[PET-OMat-S (machine-learned potential)] Sr4In2PN [Amm2]: atomic volume = 31 Å3/atom
[PBE] HfZr2S6 [P-3m1] (remark: doubtful: it includes the strain energy of another functional's geometry): ΔH_f = -1.3 eV per atom
[LDA] CaMg2I6 [C2/m], sheet, 2 layers: ionization potential (IP) = 6.8 eV
[PBE] GaSn [P63/mmc], (10-10) face, d_slab = 7.6 Å: mean nearest-neighbour (NN) spacing = 2.748 Å, film thickness measured between the outermost atomic centers = 5.198 Å, closest atom–atom distance = 2.574 Å
[PET-OMat-S (machine-learned potential)] RuCoIrNiSi8 [P2/m]: ΔH_f = -0.4 eV per atom
[PBE+D3(BJ)] GaBP2 [P3m1], (11-20) surface, 8.8 Å film: theoretical minimum direct band gap = 1.080 eV
[r2SCAN] orthorhombic NiSi [Pnma], (100) face, d_slab = 7.6 Å: electron work function = 4.9 eV [measured: NiSi (Pnma): work function 4.84 eV]
[BLYP] hexagonal NiSe [P63/mmc]: atomic volume = 17 Å3/atom [measured: volume 15.51 Å³/atom (diffraction)]
[r2SCAN] Sc4In3N7 [C2/m], neutral V_In center (site 2 of 2), vs. pure elements, 42 atoms/cell (remark: doubtful: it includes the strain energy of another functional's geometry): energy of formation = 4.7 eV
[PBE] MgS [P63mc], N_S center (site 4 of 4), 1 out of 24: total spin magnetic moment of the cell = 1 Bohr magnetons, maximum atom-resolved spin moment = 0.541 Bohr magnetons
[r2SCAN] BN [P-6m2], two-dimensional structure, 1-layer: ionization potential (IP) = 6.0 eV
[MACE-MPA-0 (machine-learned potential)] Ca4PSbO [I4mm], (100) face, d_slab = 9.1 Å: E_surf = 0.7 J m⁻²
[PET-OMAD-S (machine-learned potential)] Hf2WTi2C5 [R3m]: ΔH_f = -0.8 eV per atom
[r2SCAN+D3(BJ)] ordered In0.25Ga0.75Se [P3m1]: cell length a = 3.817 Å, lattice parameter c = 16.26 Å
[WC] WP [P63mc]: mean density of states in a window of roughly ±0.4 eV centred on E_F = 0.704 states/eV per atom
[r2SCAN] Ta5NbO15 [P1]: ρ_calc = 7.652 g/cm3, mean nearest-neighbour (NN) spacing = 1.930 Å, cell length a = 6.975 Å, b = 7.152 Å, lattice parameter c = 7.228 Å, avg. distance from Ta to its 5 NNs = 1.973 Å
[LDA] Ti6AlTlN2 [Fm-3m], neutral Tl vacancy, 40-atom cell, from the pure elements (remark: doubtful: it includes the strain energy of another functional's geometry): energy of formation = 2.8 eV
[HSE06] rhombohedral SbI3, two-dimensional structure, N = 3 layers: theoretical band gap E_g = 2.6 eV [measured: bulk SbI3 (R-3): band gap 2.2 eV]
[r2SCAN+D3(BJ)] Li3N [P6/mmm]: directional harmonic mean hole mass ⟨1/m_h*⟩⁻¹ = 1.344 m0
[RPBE] hcp Pt [P63/mmc], (11-20) face, d_slab = 5.5 Å: electron work function = 5.3 eV [measured: Pt (Fm-3m): work function 5.65 eV (thermionic)]
[LDA] Au2AgSn [P-6m2], (11-20) face, d_slab = 6.2 Å: mean nearest-neighbour (NN) spacing = 2.703 Å, film thickness measured between the outermost atomic centers = 4.207 Å, closest atom–atom distance = 2.684 Å
[vdW-DF] Li4GeS4 [Cmcm]: electron effective mass = 0.72 m0
[PBE] Mg2AgCuSb2 [R3m], Cd substituting for Cu, 1 in 4: mean density of states in a window of roughly ±0.4 eV centred on E_F = 0.187 states/eV per atom
[HSE06@PBE] Cd2ZnTe3 [P3m1], (11-20) surface, 4.6 Å film: ionization potential (IP) = 5.9 eV
[r2SCAN] HfTiCo2Sb2 [R3m], Sc substituting for Ti, 25% Sc: theoretical largest gap near E_F = 1.161 eV, theoretical energy gap between occupied and unoccupied states = 0.000 eV
[PBE+U] ScCu3In2O6 [C2/m], (010) face, d_slab = 9.8 Å: electron affinity χ = 3.6 eV
[PBEsol] tetragonal LaVO4, (110) face, d_slab = 10.5 Å: theoretical minimum direct band gap = 2.895 eV
[rev-vdW-DF2] 1T-HfS2 [P-3m1], two-dimensional structure, N = 5 layers: theoretical minimum direct band gap = 1.865 eV
[HSE06@PBE] Sb2S3 [C2/m], two-dimensional structure, 1-layer: theoretical minimum direct band gap = 1.978 eV [measured: bulk Sb2S3 (Pnma): smallest direct gap 1.72 eV (single crystal, direct, optical absorption)]
[HSE06@PBE] α-quartz SiO2, (0001) face, d_slab = 5.5 Å: ionization potential (IP) = 9.6 eV [measured: SiO2 (amorphous): ionisation energy 9.4 eV]
[PBEsol] PbGe3 [P3m1], (11-20) face, d_slab = 4.2 Å: theoretical minimum direct band gap = 0.591 eV
[PBE] TlSe [P63/mmc]: ΔH_f = -0.2 eV per atom [measured: TlSe (α, I4/mcm): formation enthalpy -61 kJ/mol (298.15 K, electrochemical cell)]